First-principles data

compound; space group; system; experiment; functional; remark; calculated Eg [eV]
WSTe; P-6m2; -; -; HSEsol; doubtful: the step to a band edge, which was taken from another method's bands, may not hold here; 0.27
zinc-blende CuCl; F-43m; -; band gap 3.39 eV (2 K); PBEsol; -; 0.55
HgMg4Te5; I-4; -; -; r2SCAN; -; 2.17
manganese bismuth; P6_3/mmc; +1.2% (0001) biaxial strain; unstrained MnBi (low-temperature phase, NiAs type, P63/mmc): band gap 0 eV (metallic, no gap); AM05; -; 0.00
InAlO3; Cm; -2% (001) biaxial strain; -; revPBE+D3; -; 1.74
silver bromide; F-43m; +0.5% (001) biaxial strain; unstrained AgBr (phase not stated): band gap 2.71 eV (1.8 K, indirect, approximate, absorption edge fit); HSE06@PBE; -; 2.40
Li2TaNbO6; R3; -; -; PBEsol0; -; 5.73
TiV3O8; Cm; (001) plane strained biaxially by -3.6%, remaining dimensions unchanged; -; LDA; -; 0.00
cubic CsO4Cl; F-43m; -; -; PBE0@PBE; -; 7.98
Ni2OSCl2; Pmm2; -; -; optB88-vdW; -; 0.00
PtCu5; Cmmm; +2% strain along the [001] axis, no transverse cell relaxation; -; LDA; -; 0.00
Th2Zn; I4/mcm; -; -; LDA; -; 0.00
NiAg2In; P3m1; at 8 GPa; -; PBE; -; 0.00
chalcopyrite copper indium sulfide; -; (100) plane strained biaxially by -3%, remaining dimensions unchanged; unstrained CuInS2 (I-42d): band gap 1.53 eV (bulk); PBE; doubtful: the gap is so narrow that the bands may be crossed or inverted; 0.11
monoclinic InSe; C2/m; -; InSe (γ, R3m): band gap 1.25 eV (single crystal, 298 K, PL peak energy, exfoliated multilayer flake about 20 nm thick, photoluminescence); vdW-DF-cx; -; 0.38
CsAgFCl; P4/mmm; -; -; PBEsol; -; 0.81
InBAsP; Pmn2_1; (001) plane strained biaxially by -2.4%, remaining dimensions unchanged; -; GLLB-SC; -; 0.59
AlGaO3; Cm; -; AlGaO3 (alloy, R-3c): band gap 6.45 eV (film, XPS energy-loss onset); HSEsol; -; 4.73
Li2ZrTeO6; R3; -; band gap 4.06 eV; HSE06; -; 4.41
Ga2CO; P3m1; at 7.5 GPa; -; PBEsol; -; 0.00
lead metastannate; Amm2; -; PbSnO3 (Fd-3m): band gap 2.8 eV (powder, UV-vis diffuse reflectance); GW (G0W0@PBE); -; 2.00
Ba2ZrTiO6; Pmm2; ε_[001] = +0.75%, uniaxial; unstrained Ba2ZrTiO6 (alloy, Pm-3m): band gap 3.3 eV (diffuse reflectance); HSE06; -; 3.90
Ti2NiCu; P2_1/m; ε_[001] = +0.75%, uniaxial; -; LDA; -; 0.00
NbWO5; Amm2; using the RuWO5 cell parameters; -; r2SCAN; -; 0.00